First-principles data

Formula	Space group	Case	Functional	Remark	Result	experimental value
Sc3YIn2Al3N9	P31m	-	DFT-PBEsol	-	volume 10.9 Å³ per atom	-
K₂SnGeSb₂	P3m1	In substitutional on Sn (site 1 of 2), 1 in 8	DFT-PBEsol	-	substitution energy 0.59 eV	-
LuS	P63/mmc	(10-10) surface, 12.5 Å film	BLYP	-	density of states at the Fermi level 0.776 states/eV per atom	-
InGaO₃	R32	N substitutional on O (next to 2 Ga), 1 in 24	SevenNet-l3i5+D3(BJ) (machine-learned potential)	-	substitution energy 4.42 eV	-
MgPb	-	(100) film, about 11 Å thick (on the ordered crystal's own axes), with Li for the outermost Mg	DFT-PBEsol	-	calculated band gap 0.00 eV	-
LiTi₂O₄	I4₁/amd	Na substitutional on Li, 1 in 4	DFT-PBE	-	density of states within about 0.4 eV of the Fermi level 0.357 states/eV per atom	-
TiMoW₂Fe₈	P3m1	-	EAM (force field)	-	elastic constant C44 80.64 GPa; highest zone-centre vibration of the computed cell 434.7 cm⁻¹; energy of mixing from TiMo3Fe8 and TiW3Fe8 in the P3m1 structure 17.39 meV/atom	-
dolomite CaMgC₂O₆	-	Al substitutional on C, 1 in 8	DFT-r2SCAN	-	calculated widest gap near the Fermi level 4.794 eV; calculated gap between filled and empty levels 0.378 eV	-
MoPI	P6₃mc	Se substitutional on I, 25% Se	PBE+D3(BJ)	-	density of states within about 0.4 eV of the Fermi level 0.348 states/eV per atom	-
TiMoAl4	C2/m	(001) surface, 12.1 Å film	DFT-r2SCAN	-	work function 4.23 eV	-
lithium fluoride	-	-	r2SCAN+D4	-	static dielectric constant 8.4	static permittivity 9.1 (single crystal)
lanthanum orthoantimonate	Pbcn	(100) slab, 8.1 Å film	MACE-MPA-0 (machine-learned potential)	-	surface energy 1.25 J/m²	-
SnSi₆Ge₇	Cm	neutral Li interstitial, 42-atom cell, from the pure elements	DFT-PBEsol	doubtful: it includes the strain energy of another functional's geometry	formation energy -0.01 eV	-
GeSi3	Cmcm	(110) surface, 19.0 Å film, hydrogen-capped	HSE06@PBE	-	ionization energy 4.90 eV	-
In₂GaN₃	Cmc2₁	(100) slab, 15.6 Å film	DFT-PBE	-	electron affinity 4.75 eV	-
HfZrSe4	P21/m	-	DFT-r2SCAN	-	lattice constant a 7.346 Å; lattice constant b 3.951 Å; lattice constant c 9.984 Å; density 6.940 g/cm³; mean distance to the nearest neighbour 2.696 Å; β of the conventional cell 104.7 °	-
spinel CdCr2S4	Fd-3m	Co substituting for Cr, 12.5% Co	LAK	-	net spin moment of the cell 23 μB; largest spin moment on one atom 3.075 μB	-
beta-gallium(II) sulfide	-	sheet, 1 layer	r2SCAN+D3(BJ)-ATM	-	calculated band gap 2.81 eV	GaS (hexagonal layered, P63/mmc): optical gap 3.02 eV (few layers, film, 2 layers, UV-visible absorption spectroscopy)
Nb3As	Pm-3n	-	DFT-PBEsol	-	density of states within about 0.4 eV of the Fermi level 0.558 states/eV per atom	-
Ce₂NiSi₃	P6̄m2	(112̄0) slab, 8.1 Å film	DFT-PBEsol	-	density of states within about 0.2 eV of the Fermi level 1.526 states/eV per atom	-
Mo₂AlC MAX phase	P6₃/mmc	neutral N interstitial, 32-atom cell	revTPSS	-	density of states within about 0.4 eV of the Fermi level 0.543 states/eV per atom	-
sodium carbide	I4₁/acd	(110) slab, 4.8 Å film	DFT-PBEsol	-	ionization energy 4.64 eV	-
In₃NPAs	Imm2	(100) slab, 6.0 Å film	DFT-PBE	-	work function 4.56 eV	-
monoclinic hafnia	-	(001) slab, 5.2 Å film	HSE06@PBE	-	calculated band gap 6.07 eV	bulk HfO2 (monoclinic, P21/c): band gap 5.8 eV
YAl₂Sc₄N₇	C2/m	-	DFT-PBE	-	electron effective mass 0.30 electron masses	-
lanthanum tantalate	P2/c	(010) slab, 17.0 Å film	MACE-MPA-0 (machine-learned potential)	-	surface energy 0.58 J/m²	-
TiNbCo4	F-43m	neutral H interstitial, 24-atom cell, from the pure elements	SevenNet-0 (machine-learned potential)	-	formation energy 0.10 eV	-
hexagonal zinc telluride	P6₃mc	(101̄0) slab, 3.8 Å film	DFT-PBE	-	electron affinity 3.29 eV	ZnTe (F-43m): electron affinity 3.5 eV (approximate value)
RuIn₂	Fddd	neutral H interstitial, 24-atom cell, In-rich	DFT-PBEsol	-	formation energy 0.34 eV	-
monoclinic KO3Cl	P21/m	(010) surface, 8.4 Å film	HSE06@PBE	-	calculated smallest direct gap 6.926 eV	bulk KO3Cl (P21/m): band gap 8.0 eV (reflection and photoemission yield spectra)
BiSbTe₃	P2₁/m	sheet, 1 layer	PBE+D3(BJ)	-	formation energy -0.08 eV per atom	-
ordered Sn₀.₅Ge₀.₅C	-	sheet	DFT-PBEsol	-	ionization energy 4.75 eV	-